{"compound": "pyrite-type MgTe2", "experimental value": "volume = 28.89 Å³/atom (diffraction)", "method": "PBEsol+D3(BJ)", "cell volume per atom [Å³ per atom]": 27.1}
{"compound": "double perovskite Cs2AgInF6", "system": "-3% axial strain in the [001] direction", "method": "DFT-PBE", "electron band mass [m_e]": 0.44}
{"compound": "wolframite-type ZnWO4", "system": "-1% equibiaxial strain in (100)", "method": "DFT-PBE", "energy difference ΔE with respect to the unstrained lattice [meV per atom]": 1.855, "average in-plane stress (σxx + σyy)/2 (tensile > 0) [GPa]": -2.373}
{"compound": "CsCl-type NiSi", "method": "DFT-r2SCAN", "density of electronic states g(E) within roughly 0.2 eV on either side of the Fermi level [states/eV per atom]": 0.258, "⟨vF⟩ [10⁵ m/s]": 6.919, "energy relative to the P213 phase [meV per atom]": 131.0}
{"compound": "rhombohedral As5 Ga7 P2", "space_group": "R3m, rhombohedral", "method": "DFT-PBE", "electron band mass [m_e]": 0.03}
{"compound": "Zr3Ti4N7", "space_group": "C2/m", "method": "PET-OMAD-S (machine-learned potential)", "bulk modulus [GPa]": 248}
{"compound": "V2MoReS8", "system": "sheet, +3% uniaxial strain in its plane, at right angles to a shortest lattice vector", "method": "DFT-PBE", "a-axis length [Å]": 6.284, "cell length b [Å]": 11.33, "average nearest-neighbor distance [Å]": 2.369, "thickness t measured between outermost atomic centres [Å]": 3.024, "distance from sulfur to the closest atom in its first coordination shell [Å]": 2.347, "distance from sulfur to the furthest atom in its first coordination sphere [Å]": 2.420}
{"compound": "MoReS4", "system": "sheet, on the lattice of MoReSe4", "method": "DFT-r2SCAN", "computed energy gap [eV]": 0.00}
{"compound": "rhombohedral Al1 Ga3 In1 P5", "space_group": "R3m, rhombohedral", "method": "GFN1-xTB (tight binding)", "cell volume per atom [Å³ per atom]": 22.8}
{"compound": "tetragonal Ba1 Cl1 F1", "space_group": "P4/nmm, tetragonal", "system": "-1% equibiaxial strain in (100)", "method": "AM05", "computed smallest valence-to-conduction band gap at the same k-point [eV]": 5.815}
{"compound": "FePtNi", "space_group": "P3m1", "method": "EAM (force field)", "cell volume per atom [Å³ per atom]": 12.1}
{"compound": "Sc2MgHfO6", "space_group": "R-3", "system": "at 3 GPa", "method": "r2SCAN+rVV10", "computed smallest valence-to-conduction band gap at the same k-point [eV]": 5.112}
{"compound": "face-centered cubic W", "experimental value": "W (Im-3m): volume = 15.85 Å³/atom (diffraction)", "method": "DFT-r2SCAN", "cell volume per atom [Å³ per atom]": 16.0}
{"compound": "rhombohedral Ga1 In1 O6 Zn3", "space_group": "R3m, rhombohedral", "system": "uniaxially strained by +3% along [0001], zero transverse strain", "method": "DFT-PBE", "energy difference ΔE with respect to the unstrained lattice [meV per atom]": 7.310, "uniaxial tensile stress (negative in compression) [GPa]": 6.520}
{"compound": "trigonal Ga1 In3 N4", "space_group": "P3m1, trigonal", "method": "PET-MAD-S 1.6 (machine-learned potential)", "cell volume per atom [Å³ per atom]": 14.5}
{"compound": "tetragonal Ca2 Hf1 O6 Zr1", "space_group": "I4/m, tetragonal", "method": "DFT-PBE", "cell volume per atom [Å³ per atom]": 13.3}